1. elemental phosphorus (P) (R-3m), at 6 GPa: HSE06+D3 (remark: without LO-TO splitting) maximum zone-center phonon frequency (no LO-TO splitting) 624 cm^-1; vs observed: P (orthorhombic A17 black phosphorus, Cmce) at ambient pressure: highest zone-centre phonon = 467 cm⁻¹ (Raman)
2. MoTi₇ (P4/mmm): DFT (PBEsol) density ρ 5.508 g/cm3, mean distance to the closest neighbouring atom 2.732 Å, lattice parameter a 4.487 Å, unit cell dimension c 6.452 Å, first-shell ⟨d⟩ at the Ti site 2.899 Å
3. Zr6BSi2 (P-62m), on the lattice of Ti6BSi2: DFT (PBEsol) electrical resistivity at 300 K 59.7 μΩ cm
4. GaPdZr₂ (P4/mmm): r²SCAN+D3(BJ) average volume per atom 18.0 Å^3/atom
5. BeAg2SiS4 (I-42m): MACE-MPA-0 (machine-learned potential) G_Hill 23.02 GPa, E_VRH 61.71 GPa, elastic constant C11 79.60 GPa, elastic constant C12 53.04 GPa, elastic constant C13 54.38 GPa, elastic constant C33 102.5 GPa
6. Cd₂S₄SeZn₃ (Imm2): rev-vdW-DF2 average volume per atom 22.9 Å^3/atom
7. trigonal barium silicide (P-3m1), at 2 GPa: DFT-LDA N(E) within ~0.2 eV of E_F 0.379 states/eV per atom
8. arsenopyrite-type iridium dinitride, +2.4% uniaxial strain along [010]: r2SCAN meta-GGA theoretical bandgap 0.55 eV
9. Au₂Ba₂Sn (Immm): r2SCAN meta-GGA lattice parameter a 4.836 Å, b 6.572 Å, unit cell dimension c 9.604 Å, density ρ 8.566 g/cm3, mean distance to the closest neighbouring atom 3.119 Å, minimum first-shell distance around Ba 3.384 Å
10. As₂LaLi₃ (P-3m1): HSE06 hybrid DFT theoretical lowest direct bandgap 1.385 eV
11. PbZrO3 (P21/m), at 16 GPa: r2SCAN meta-GGA lattice parameter a 5.422 Å, b 3.361 Å, unit cell dimension c 6.887 Å, density ρ 9.213 g/cm3, mean distance to the closest neighbouring atom 2.110 Å, minimum first-shell distance around Zr 2.061 Å; vs observed: PbZrO3 (Pbam) at ambient pressure: density = 8.3 g/cm³
12. Ag3NbS2Se2 (Cmm2): r2SCAN meta-GGA directional harmonic mean hole mass ⟨1/m_h*⟩⁻¹ 0.714 m_0
13. CdZn6S7 (R3m): DFT (PBEsol) long-wavelength index of refraction (isotropic average) 2.485
14. CLaNi₂Sb (Cmcm): vdW-DF2 average volume per atom 19.1 Å^3/atom
15. KLaSeTe (R3m): DFT (PBEsol) average volume per atom 34.4 Å^3/atom
16. stannite-type AZTS: r2SCAN meta-GGA lattice parameter a 5.482 Å, unit cell dimension c 12.20 Å, density ρ 4.783 g/cm3, mean distance to the closest neighbouring atom 2.411 Å; vs observed: a = 5.786, c = 10.829 Å (pirquitasite, stannite type); Ag2ZnSnS4 (pirquitasite, I-4): density = 4.822 g/cm³ (calculated from X-ray cell, X-ray diffraction)
17. vacancy-ordered double perovskite cesium hexabromohafnate (Fm-3m), started as I4/m: r²SCAN+D3(BJ) static dielectric constant ε_0 6.1
18. LaSr4 (R-3m): AM05 formation energy 0.05 eV atom⁻¹
19. Co₇Cu (Fm-3m): LDA (VWN) N(E) within ~0.2 eV of E_F 1.229 states/eV per atom, spin polarization around the Fermi energy -72.87 %, maximum spin magnetic moment on a single atom 1.640 μB
20. Al₂GaP₃ (Pmn2₁): r2SCAN meta-GGA average volume per atom 20.5 Å^3/atom
21. ordered Ba₀.₇₅Ca₀.₂₅S (Cmmm): r²SCAN+D3(BJ)+SOC average volume per atom 30.2 Å^3/atom
22. O₆PbRuTe (P312), -1% biaxial strain in the (0001) plane: HSE06 hybrid DFT (remark: without LO-TO splitting) maximum zone-center phonon frequency (no LO-TO splitting) 684 cm^-1
23. CdLi₂Se₄Si (I-4), -2.4% uniaxial strain along [100]: DFT (PBEsol) (remark: without LO-TO splitting) maximum zone-center phonon frequency (no LO-TO splitting) 408 cm^-1
24. In₂MgO₆Si (R-3): r²SCAN+D3(BJ) static dielectric constant ε_0 23.5